Calculated properties

Task: estimate the PET-OMat-S (machine-learned potential) result for YSc₄GaN₆ (yttrium scandium gallium nitride) (No. 8) (remark: without LO-TO splitting).
Answer: maximum zone-center phonon frequency (no LO-TO splitting) 603 cm⁻¹

Q: What does r²SCAN give for TiAl3-type NbGa₃ (under 15 GPa) (remark: without LO-TO splitting)?
A: The maximum zone-center phonon frequency (no LO-TO splitting) is 290 cm⁻¹.

Task: estimate the GGA-PBEsol result for TiCrN₂ (titanium chromium nitride) (No. 25) (remark: without LO-TO splitting).
Answer: maximum zone-center phonon frequency (no LO-TO splitting) 685 cm⁻¹

Q: What does GGA-PBEsol give for rock-salt PbTe (+1.2% [001] uniaxial strain) (remark: without LO-TO splitting)?
A: The maximum zone-center phonon frequency (no LO-TO splitting) is 45 cm⁻¹.
In the lab, unstrained PbTe (rock salt, Fm-3m) shows a highest zone-centre phonon of 18 cm⁻¹ (5 K, optical spectroscopy).

Q: What does vdW-DF-cx give for KTlAl₂H₈ (potassium thallium aluminum hydride) (No. 65) (remark: without LO-TO splitting)?
A: The maximum zone-center phonon frequency (no LO-TO splitting) is 1786 cm⁻¹.

Q: What does optB88-vdW give for WMoTe₄ (tungsten molybdenum telluride) (No. 187) ((0001) biaxial strain, ε = +1.5%) (remark: without LO-TO splitting)?
A: The maximum zone-center phonon frequency (no LO-TO splitting) is 268 cm⁻¹.

Task: estimate the PET-OMat-S (machine-learned potential) result for CdGe₂SiS₅ (No. 8) (remark: without LO-TO splitting).
Answer: maximum zone-center phonon frequency (no LO-TO splitting) 491 cm⁻¹

Q: What does PBE+D3(BJ) give for CsCl-type RbBr (Pm-3m) (on the lattice of CsBr) (remark: without LO-TO splitting)?
A: The maximum zone-center phonon frequency (no LO-TO splitting) is 46 cm⁻¹.
Experimentally, RbBr (Fm-3m) has a highest zone-centre phonon of 88 cm⁻¹ (film, far-infrared transmission).

Task: estimate the PET-OMAD-S+D3(BJ) (machine-learned potential) result for InGaS2 (P63mc) (on the lattice of InGaSe2) (remark: without LO-TO splitting).
Answer: maximum zone-center phonon frequency (no LO-TO splitting) 301 cm⁻¹

Q: What does PET-OMat-S+D3(BJ) (machine-learned potential) give for MgCdTe₂ (magnesium cadmium telluride) (No. 156) (remark: without LO-TO splitting)?
A: The maximum zone-center phonon frequency (no LO-TO splitting) is 252 cm⁻¹.

Q: What does optB88-vdW give for GaSb (gallium antimonide) (No. 107) (under 1.5 GPa) (remark: without LO-TO splitting)?
A: The maximum zone-center phonon frequency (no LO-TO splitting) is 173 cm⁻¹.
Measurements on GaSb (zinc blende, F-43m) at ambient pressure find a highest zone-centre phonon of 225.6 cm⁻¹ (Raman scattering).

Q: What does GGA-PBE give for an isolated sheet of GaSe (gallium selenide) (ε_biax = +2.4% in plane) (remark: without LO-TO splitting)?
A: The maximum zone-center phonon frequency (no LO-TO splitting) is 290 cm⁻¹.

Task: estimate the GGA-PBEsol result for spinel Co₂TiO₄ (No. 227) (remark: without LO-TO splitting).
Answer: maximum zone-center phonon frequency (no LO-TO splitting) 714 cm⁻¹
In the lab, Co2TiO4 (alloy, Fd-3m) shows a highest zone-centre phonon of 701.8 cm⁻¹ (Raman).

Q: What does Tersoff (force field) give for Ge₃Si (No. 115) ((100) biaxial strain, ε = -3%) (remark: without LO-TO splitting)?
A: The maximum zone-center phonon frequency (no LO-TO splitting) is 460 cm⁻¹.

Task: estimate the PET-OMat-S (machine-learned potential) result for CsLaSi₄ (cesium lanthanum silicide) (No. 47) (remark: without LO-TO splitting).
Answer: maximum zone-center phonon frequency (no LO-TO splitting) 458 cm⁻¹

Q: What does GGA-PBEsol give for AlN (aluminum nitride) (remark: without LO-TO splitting)?
A: The maximum zone-center phonon frequency (no LO-TO splitting) is 715 cm⁻¹.
Experimentally, AlN (F-43m) has a highest zone-centre phonon of 646 cm⁻¹ (film, infrared spectroscopic ellipsometry).

Task: estimate the EAM (force field) result for hcp Ag ((0001) biaxial strain, ε = -1%) (remark: without LO-TO splitting).
Answer: maximum zone-center phonon frequency (no LO-TO splitting) 166 cm⁻¹

Task: estimate the PET-MAD-S 1.6 (machine-learned potential) result for CdVAsO6 (P-1) (remark: without LO-TO splitting).
Answer: maximum zone-center phonon frequency (no LO-TO splitting) 945 cm⁻¹

Task: estimate the PET-OMat-S+D3(BJ) (machine-learned potential) result for Si₃Ge₃N₈ (No. 146) (remark: without LO-TO splitting).
Answer: maximum zone-center phonon frequency (no LO-TO splitting) 901 cm⁻¹

Q: What does MACE-MPA-0 (machine-learned potential) give for a sheet of RuNiCl6 (+0.5% biaxial strain in its plane) (remark: without LO-TO splitting)?
A: The maximum zone-center phonon frequency (no LO-TO splitting) is 304 cm⁻¹.

Q: What does GGA-PBE give for CdZn₂S₃ (cadmium zinc sulfide) (No. 44) ((100) biaxial strain, ε = +1%) (remark: without LO-TO splitting)?
A: The maximum zone-center phonon frequency (no LO-TO splitting) is 303 cm⁻¹.

Q: What does GGA-PBE give for intermetallic IrCuAl₂ (No. 123) (remark: without LO-TO splitting)?
A: The maximum zone-center phonon frequency (no LO-TO splitting) is 379 cm⁻¹.

Task: estimate the GGA-PBEsol result for ZnGeN₂ (No. 160) ((0001) biaxial strain, ε = +0.8%) (remark: without LO-TO splitting).
Answer: maximum zone-center phonon frequency (no LO-TO splitting) 761 cm⁻¹
Experiment gives unstrained ZnGeN2 (Pna21) a highest zone-centre phonon of 785.9 cm⁻¹ (single crystal, polarized micro-Raman).

Q: What does GGA-PBEsol give for CuAlTe₂ (copper aluminum telluride) (No. 156) ((0001) biaxial strain, ε = -1%) (remark: without LO-TO splitting)?
A: The maximum zone-center phonon frequency (no LO-TO splitting) is 342 cm⁻¹.

Q: What does SevenNet-l3i5 (machine-learned potential) give for rhombohedral Al₄C₃ (No. 166) ((112̄0)-plane biaxial strain: +3.6%, cell clamped out of plane) (remark: without LO-TO splitting)?
A: The maximum zone-center phonon frequency (no LO-TO splitting) is 724 cm⁻¹.
In the lab, Al4C3 (R-3m) shows a highest zone-centre phonon of 864 cm⁻¹ (the highest of six Raman-active modes, at room temperature, by Raman spectroscopy, on a powder).

Q: What does SevenNet-l3i5 (machine-learned potential) give for Ta₂NbN₃ (tantalum niobium nitride) (No. 155) (remark: without LO-TO splitting)?
A: The maximum zone-center phonon frequency (no LO-TO splitting) is 568 cm⁻¹.

Q: What does LDA give for intermetallic Na₂MgCd (No. 194) (+4.5% [11̄00] uniaxial strain) (remark: without LO-TO splitting)?
A: The maximum zone-center phonon frequency (no LO-TO splitting) is 200 cm⁻¹.

Q: What does revPBE+D3(BJ) give for rutile GeO2 (P42/mnm) (at 5 GPa) (remark: without LO-TO splitting)?
A: The maximum zone-center phonon frequency (no LO-TO splitting) is 820 cm⁻¹.
Experimentally, GeO2 (rutile, P42/mnm) at ambient pressure has a highest zone-centre phonon of 870 cm⁻¹ (single crystal, nonpolarized backscattering Raman).

Task: estimate the GGA-PBE result for intermetallic AgSn₃ (No. 221) (remark: without LO-TO splitting).
Answer: maximum zone-center phonon frequency (no LO-TO splitting) 101 cm⁻¹

Task: estimate the PET-OMAD-S (machine-learned potential) result for Ni₂NF (No. 115) (remark: without LO-TO splitting).
Answer: maximum zone-center phonon frequency (no LO-TO splitting) 828 cm⁻¹

Task: estimate the SevenNet-l3i5+D3(BJ) (machine-learned potential) result for WMoS₂Se₂ (No. 156) ((0001) biaxial strain, ε = -1.2%) (remark: without LO-TO splitting).
Answer: maximum zone-center phonon frequency (no LO-TO splitting) 427 cm⁻¹

Task: estimate the SevenNet-l3i5 (machine-learned potential) result for Nb3Mo3PtAl (R3) (remark: without LO-TO splitting).
Answer: maximum zone-center phonon frequency (no LO-TO splitting) 309 cm⁻¹